First-principles data

## zirconium orthogermanate [C2/c, No. 15], Ge-site Si (Si(Ge)), 1 in every 4 substituted
r2SCAN results
lattice constant a: 6.853 Å
lattice constant b: 10.58 Å
lattice constant c: 4.846 Å
mean distance from the doped site to its 4 nearest neighbours: 1.665 Å
change in volume per atom: -1.460 %

## LaY2Ir7Cu2 [C2/m], Ca substituting for Y, 1 in 6
r2SCAN results
lattice constant a: 9.226 Å
lattice constant b: 5.327 Å
lattice constant c: 8.973 Å
mean distance from the doped site to its 16 nearest neighbours: 3.175 Å
change in volume per atom: -0.059 %

## Ta2SnSe4 [Imm2]
r2SCAN results
lattice constant a: 3.454 Å
lattice constant b: 16.00 Å
lattice constant c: 6.064 Å
density: 7.892 g/cm³
mean distance to the nearest neighbour: 2.631 Å
shortest distance between two atoms: 2.594 Å

## Ga3AlB4N8 [P3m1, No. 156], B-site Si (Si(B)) (site 2 of 4), 25% Si doping
r2SCAN results
lattice constant a: 2.905 Å
lattice constant c: 19.59 Å
change in volume per atom: 5.300 %

## orthorhombic Cu3AsS4, As-site Pd (Pd(As)), 1 in every 4 substituted
r2SCAN results
lattice constant a: 7.411 Å
lattice constant b: 6.384 Å
lattice constant c: 6.117 Å
mean distance from the doped site to its 4 nearest neighbours: 2.312 Å
change in volume per atom: -0.032 %

## ordered Mg0.25Cd0.75Te [Amm2, No. 38]
r2SCAN results
lattice constant a: 4.626 Å
lattice constant b: 9.240 Å
lattice constant c: 13.05 Å

## HfTa2Nb2, (0001) film, about 10 Å thick (on the ordered crystal's own axes)
PBEsol results
lattice constant a: 4.700 Å
mean distance to the nearest neighbour: 2.735 Å
height between the outermost atoms: 7.844 Å

## CoPt4Ni2Cu [P4mm], Mn substituting for Ni (site 2 of 2), 12.5% Mn
PBEsol results
lattice constant a: 2.690 Å
lattice constant c: 14.41 Å
mean distance from the doped site to its 12 nearest neighbours: 2.641 Å
change in volume per atom: 0.431 %

## Hf3Zr3GaSb2 [P-62m, No. 189]
PBEsol results
lattice constant a: 7.506 Å
lattice constant c: 3.860 Å
density: 9.895 g/cm³
mean distance to the nearest neighbour: 2.823 Å
mean distance from Zr to its 11 nearest neighbours: 3.148 Å

## Sc4FeAl3 [P4/mmm, No. 123]
PBEsol results
lattice constant a: 3.206 Å
lattice constant c: 13.77 Å
density: 3.714 g/cm³
mean distance to the nearest neighbour: 2.821 Å
shortest distance between two atoms: 2.685 Å

## FeCoPt6 [Fm-3m]
r2SCAN results
lattice constant a: 7.758 Å
density: 18.28 g/cm³
mean distance to the nearest neighbour: 2.743 Å
mean distance from Pt to its 12 nearest neighbours: 2.743 Å

## TiWSi [Pnma], Mg substituting for Ti, 1 in 8
r2SCAN results
lattice constant a: 6.751 Å
lattice constant b: 3.367 Å
lattice constant c: 8.070 Å
mean distance from the doped site to its 15 nearest neighbours: 3.009 Å
change in volume per atom: 0.827 %

## Cu2ZnGeS3Te [Cm], Mn substituting for Cu, 1 in 8
r2SCAN results
lattice constant a: 7.819 Å
lattice constant b: 7.738 Å
lattice constant c: 6.746 Å
mean distance from the doped site to its 4 nearest neighbours: 2.471 Å
change in volume per atom: 2.144 %

## Mg4Pt5Al [P4/mmm, No. 123], Al-site In (In(Al)), 1 in every 4 substituted
r2SCAN results
lattice constant a: 2.966 Å
lattice constant c: 17.56 Å
mean distance from the doped site to its 12 nearest neighbours: 2.795 Å
change in volume per atom: 1.201 %

## Ta2RuAl3 [P63/mmc]
r2SCAN results
lattice constant a: 5.117 Å
lattice constant c: 8.074 Å
density: 9.864 g/cm³
mean distance to the nearest neighbour: 2.649 Å
mean distance from Ru to its 6 nearest neighbours: 2.512 Å

## RbEuO2 [R-3m]
PBEsol results
lattice constant a: 3.544 Å
lattice constant c: 19.31 Å
experimental value: a = 3.572, c = 19.53 Å (diffraction)

## MgTi2C [R3m, No. 160]
r2SCAN results
lattice constant a: 3.094 Å
lattice constant c: 22.39 Å
density: 3.545 g/cm³
mean distance to the nearest neighbour: 2.354 Å
shortest distance between two atoms: 2.106 Å

## Rb2MnF5 [P4/mmm, No. 123]
HSE06 results
remark: not the ground state
lattice constant a: 6.119 Å
lattice constant c: 4.185 Å
density: 3.401 g/cm³
mean distance to the nearest neighbour: 2.183 Å
mean distance from Rb to its 10 nearest neighbours: 3.032 Å
experimental value: a = 6.1, c = 4.14 Å (tetragonal)

## RbIrPoO6 [P312, No. 149]
r2SCAN results
lattice constant a: 5.426 Å
lattice constant c: 6.285 Å

## Cs2Co3S4 [C2/m], K substituting for Cs, 1 in 8
HSE06 results
lattice constant a: 12.81 Å
lattice constant b: 13.97 Å
lattice constant c: 5.817 Å
mean distance from the doped site to its 18 nearest neighbours: 3.850 Å
change in volume per atom: -1.085 %

## La6CO5 [C2/m]
r2SCAN results
lattice constant a: 6.379 Å
lattice constant b: 11.06 Å
lattice constant c: 6.393 Å

## LiFeW2O8 [C2/c, No. 15]
r2SCAN results
remark: not the ground state
lattice constant a: 9.287 Å
lattice constant b: 11.46 Å
lattice constant c: 4.891 Å
experimental value: a = 9.3, b = 11.43, c = 4.907 Å (monoclinic wolframite-type double tungstate, 300 K, powder X-ray diffraction, on the paper's own axes)

## ZrPtSi2 [Cmcm, No. 63]
r2SCAN results
lattice constant a: 3.760 Å
lattice constant b: 17.85 Å
lattice constant c: 3.916 Å
density: 8.656 g/cm³
mean distance to the nearest neighbour: 2.479 Å
shortest distance between two atoms: 2.341 Å

## SrZrAs2O8 [C2/m, No. 12], As-site Sb (Sb(As)), 1 in every 6 substituted
HSE06 results
lattice constant a: 8.599 Å
lattice constant b: 5.660 Å
lattice constant c: 7.624 Å
mean distance from the doped site to its 4 nearest neighbours: 1.864 Å
change in volume per atom: 1.369 %